1. SrYSi4 (I-4m2): PET-OMat-S (machine-learned potential) elastic stiffness c44 26.40 GPa, isotropic Poisson ratio (VRH) 0.322, longitudinal wave speed cL in a polycrystal 5.195 km s⁻¹, transverse sound velocity vt of the polycrystalline aggregate 2.660 km s⁻¹, elastic-constant Debye temperature TD 321.2 K
2. TaNbWCu3 (Pm): LAK electronic DOS in a window of about ±0.2 eV centered on the Fermi energy 0.690 states/eV per atom
3. silver aluminium selenide (AgAlSe2) (R-3m): PBEsol+D3 average volume per atom 22.6 Å^3/atom [experimental value: AgAlSe2 (I-42d): volume 23.83 Å³/atom (diffraction)]
4. Zr6PtBiSb (P-6): LAK average volume per atom 23.3 Å^3/atom
5. wurtzite beryllium sulfide, under biaxial strain of +2% in the (0001) plane, other dimensions fixed: r²SCAN elastic strain energy 8.405 meV/atom, ⟨σ∥⟩ (tension positive) 4.591 GPa
6. MgCoMn3O8 (P63mc): BEEF-vdW (remark: not the ground state) highest spin moment of any atom 2.811 μ_B, excess enthalpy over a mechanical mixture of P63mc Mg2Mn3O8 and P63mc Co2Mn3O8 -6.483 meV/atom
7. Ca3Zn (Pm-3m): LDA electronic DOS in a window of about ±0.2 eV centered on the Fermi energy 1.272 states/eV per atom
8. MoW2Ru3Ni6 (C2/m): vdW-DF (remark: doubtful: it includes the strain energy of another functional's geometry) excess enthalpy over a mechanical mixture of P4/mmm WRuNi2 and P4/mmm MoRuNi2 -0.525 meV/atom
9. orthorhombic tridymite (silica) (C2221), under an applied pressure of 3 GPa: r²SCAN average volume per atom 13.2 Å^3/atom [experimental value: SiO2 (C2221) at ambient pressure: volume 15.08 Å³/atom (diffraction)]
10. La6WO12 (R-3): r²SCAN average volume per atom 16.0 Å^3/atom
11. aluminum niobate (AlNbO4) (F-43m), under an applied pressure of 6 GPa: GGA-PBEsol average volume per atom 22.4 Å^3/atom
12. Na2AsF5 (I4mm): GGA-PBEsol mh* (harmonic average over directions) 3.910 m0
13. CoRu3Ni4 (P4/mmm): GGA-PBEsol average volume per atom 11.6 Å^3/atom
14. Zn3S2Te (P3m1): Stillinger-Weber (force field) (remark: without LO-TO splitting) highest Γ-point phonon frequency 445 1/cm
15. HfTaGe4 (C2/m): HISS computed energy gap 0.00 eV
16. LaYPd2 (Amm2): GGA-PBEsol compression modulus 83 GPa
17. ordered YCuGe0.5Sn0.5 (P3m1): LDA average volume per atom 18.9 Å^3/atom
18. Ti3MoIr2 (Cmmm): mBEEF enthalpy of formation -0.81 eV/atom
19. Ba2GeAl (R3m): HISS average volume per atom 39.2 Å^3/atom
20. TaRh2 (Cmcm): HISS electronic DOS in a window of about ±0.2 eV centered on the Fermi energy 0.386 states/eV per atom
21. WMoN (Imma): HSE average volume per atom 12.0 Å^3/atom
22. Mg3BN3 (P4/mmm), at 15 GPa: PET-OMAD-S (machine-learned potential) lowest Γ-point phonon frequency excluding acoustic modes (imaginary reported as negative) 152.6 1/cm
23. ordered ZnS0.25Te0.75 (Cm): r2SCAN+SOC electron band mass 0.15 m0
24. NaAuSe (F-43m): rSCAN enthalpy of formation -0.51 eV/atom
25. NbMoCu6 (P4/mmm): MACE-MPA-0 (machine-learned potential) polycrystalline shear modulus in the Voigt-Reuss-Hill approximation 41.02 GPa, E_Hill 114.4 GPa, elastic stiffness c11 285.6 GPa, elastic stiffness c12 80.80 GPa, elastic stiffness c13 170.8 GPa, elastic stiffness c33 213.5 GPa
26. AgSbF4 (P4/mmm): GGA-PBEsol average volume per atom 14.4 Å^3/atom
27. cesium hexafluoroosmate(V) (CsOsF6) (R-3m): HSE computed energy gap 3.71 eV
28. CsYLuF7 (Amm2): GGA-PBEsol static dielectric constant ε0 8.2
29. MgZn2S3 (P3m1), ε_biax = +1% in the (0001) plane: r²SCAN elastic strain energy 1.683 meV/atom, ⟨σ∥⟩ (tension positive) 1.376 GPa
30. Ta2ZnAl (Amm2), ε_biax = +2% in the (001) plane: r2SCAN+SOC average volume per atom 16.6 Å^3/atom
31. ScGa4AlSb6 (P3m1): HSE (remark: doubtful: it includes the strain energy of another functional's geometry) enthalpy of formation -0.29 eV/atom
32. ZnAlAsO (Pca21): HSE computed minimum vertical band gap 1.677 eV